LiYCu$_{4}$ intermetallic (space group F$\bar{4}$3m) by r2SCAN -> V/N 14.9 A^3/atom
HfRhIn5 (space group P4/mmm) by PBEsol -> V/N 21.1 A^3/atom
GeBiSbTe4 (space group Cm, #8) by rev-vdW-DF2 -> V/N 32.5 A^3/atom
EuCuSF (space group P4/nmm), under uniaxial strain of +1% in the [001] direction by PBEsol -> V/N 15.6 A^3/atom [experiment: unstrained EuCuSF (P4/nmm): volume = 16.85 Å³/atom (diffraction)]
zirconium tungsten selenide ZrW$_{4}$Se$_{10}$ (space group P$\bar{3}$m1) by r2SCAN+rVV10 -> V/N 21.5 A^3/atom
BaCa$_{2}$Cd intermetallic (space group Cmcm) by HSE06 -> V/N 42.6 A^3/atom
cesium nickel rhodium sulfide Cs$_{2}$NiRhS$_{4}$ (space group P2/c), under uniaxial strain of -2% in the [010] direction by PBEsol -> V/N 21.0 A^3/atom
ScNiGa intermetallic (space group P$\bar{6}$2m), under uniaxial strain of +1.5% in the [1$\bar{1}$00] direction by PBEsol -> V/N 15.2 A^3/atom
cubic magnesium germanide by LDA -> V/N 20.8 A^3/atom
Hf$_{2}$Co$_{2}$Au intermetallic (space group P4/mbm) by AM05 -> V/N 15.2 A^3/atom
YTi$_{2}$S$_{4}$I (space group P4/mmm), ε$_{biax}$ = -2% in the (001) plane by r2SCAN -> V/N 25.2 A^3/atom
WFeNi6 (space group P4/mmm), at 2.5 GPa by PET-OMat-S (machine-learned potential) -> V/N 11.4 A^3/atom